- ZrRuFeGe in F-43m: SevenNet-0 (machine-learned potential) mean atomic volume 14.8 A^3/atom
- α-dilanthanum trisulfide: HSE mean atomic volume 25.0 A^3/atom [experiment: volume = 25.78 Å³/atom (diffraction)]
- Ag-Y-Zn compound AgYZn4 in P6/mmm, hexagonal: r²SCAN mean atomic volume 17.6 A^3/atom
- hafnium vanadium carbide HfV3C4 in Pm-3m, cubic: DFT-LDA mean atomic volume 9.4 A^3/atom